Calculated properties

Within PBEsol, InAlSb2 [P-4m2] is found to have an average volume per atom of 31.8 A^3/atom.
Bi2InSbTe6 [Pm] was studied in PBE+D3(BJ), where its average volume per atom equals 32.3 A^3/atom.
InGaSe2 [P-3m1] was studied in LDA, where its average volume per atom equals 25.7 A^3/atom.
SnGe [P6_3/mmc] was studied in LDA, where its average volume per atom equals 22.9 A^3/atom.
InGaSbAs [P3m1] was studied in MACE-MPA-0 (machine-learned potential), where its average volume per atom equals 30.2 A^3/atom.
Within MACE-MPA-0 (machine-learned potential), ReW2MoO12 [P4mm] is found to have an average volume per atom of 14.3 A^3/atom.
Within rVV10, ZrMo3Te8 [Pm] is found to have an average volume per atom of 27.2 A^3/atom.
TiSi [Cmmm] was studied in PBEsol, where its average volume per atom equals 14.1 A^3/atom.
Within PBEsol, yttrium orthoniobate [P2_1] is found to have an average volume per atom of 11.8 A^3/atom. When YNbO4 (C2/c) is measured, the volume is 12.22 Å³/atom (diffraction).
Mg2Zn2Cd2SSe5 [P3m1] was studied in PET-OMAD-S (machine-learned potential), where its average volume per atom equals 24.9 A^3/atom.
Within PET-OMat-S (machine-learned potential), Ca2Ag7 [Cmcm] is found to have an average volume per atom of 21.0 A^3/atom.
Within LDA, CsTlBr3 [Pm-3m] is found to have an average volume per atom of 36.2 A^3/atom.
Sn2SbBr [R-3m] was studied in LDA, where its average volume per atom equals 29.7 A^3/atom.
rhombohedral elemental bismuth [R-3m] was studied in PBE, where its average volume per atom equals 36.8 A^3/atom. In the lab, Bi (R-3m) shows a volume of 35.38 Å³/atom (diffraction).
Within r²SCAN, Si3Ge5 [P-43m] is found to have an average volume per atom of 21.7 A^3/atom.
Cd2SeTe [P3m1] was studied in Stillinger-Weber (force field), where its average volume per atom equals 30.7 A^3/atom.
CuAlPBr [R3m] was studied in rev-vdW-DF2, where its average volume per atom equals 20.7 A^3/atom.
Al4As3PO16 [I-4] was studied in MACE-MPA-0 (machine-learned potential), where its average volume per atom equals 17.2 A^3/atom.
zinc-blende GaAs [F-43m] was studied in PBE, where its average volume per atom equals 23.7 A^3/atom. When it is measured, the volume is 22.59 Å³/atom (diffraction).
Within SCAN, AlGa2BP4 [P-42m] is found to have an average volume per atom of 18.0 A^3/atom.
Within PBEsol, Pd4TeSe7 [P3m1] is found to have an average volume per atom of 19.8 A^3/atom.
Within PBEsol, Ga2Al3As4Sb [R3m] is found to have an average volume per atom of 24.0 A^3/atom.
Within PBEsol, FeCoTe2 [Imm2] is found to have an average volume per atom of 17.1 A^3/atom.
Within PBEsol, MnP-type tungsten monophosphide [Pnma] is found to have an average volume per atom of 14.3 A^3/atom. Experimentally, WP (Pnma) has a volume of 14.39 Å³/atom (diffraction).